First-principles data

Calculations on rhombohedral GeTe (R3m) with vdW-DF-cx yield a calculated band gap of 0.42 eV. Measurements on GeTe (amorphous) find an optical gap of 0.5 eV (300 K, photon energy where absorption coefficient is 100 cm-1, optical absorption).
Calculations on tetragonal AuBS2 (I-42d) with HSE yield a calculated band gap of 2.50 eV.
Calculations on hexagonal Ti2Mn3Al (P6_3/mmc) with GGA-PBEsol yield a calculated band gap of 0.00 eV.
Calculations on tetragonal V5MnNi2 (P-4m2) with r²SCAN yield a calculated band gap of 0.00 eV.
With r²SCAN, we obtain for orthorhombic Ca2MoCu (Immm) a calculated band gap of 0.00 eV.
Calculations on tetragonal CaMn2GeN4 (I-42m) with r2SCAN+U yield a calculated band gap of 0.06 eV.
Calculations on hexagonal LiI (P6_3mc) with r²SCAN yield a calculated band gap of 5.07 eV. Measurements on LiI (P63mc) find an optical gap of 6.12 eV (film, exciton spectrum).
With r²SCAN, we obtain for orthorhombic La3Nb2Ge2 (Pbcm) a calculated band gap of 0.00 eV.
With HSE, we obtain for tetragonal AgCuInGaS4 (I-4) a calculated band gap of 1.60 eV.
With r²SCAN, we obtain for monoclinic Sc3AlCrN5 (P2/c) a calculated band gap of 1.28 eV.
Calculations on monoclinic Mg2Ga2O3 (Pm) with r²SCAN yield a calculated band gap of 0.00 eV.
Calculations on rhombohedral VMo2C2 (R-3m) with GGA-PBEsol yield a calculated band gap of 0.00 eV.
With HSE, we obtain for La2Co3O7 (P21) a calculated band gap of 1.97 eV.
With r2SCAN+rVV10, we obtain for Cu2CoSe3 (Pc) a calculated band gap of 0.00 eV.
Calculations on orthorhombic YBiIrO5 (Pmm2) with r2SCAN+rVV10 yield a calculated band gap of 0.00 eV.
Calculations on rhombohedral Sc2Be2C2S (R-3m) with HSE yield a calculated band gap of 1.10 eV.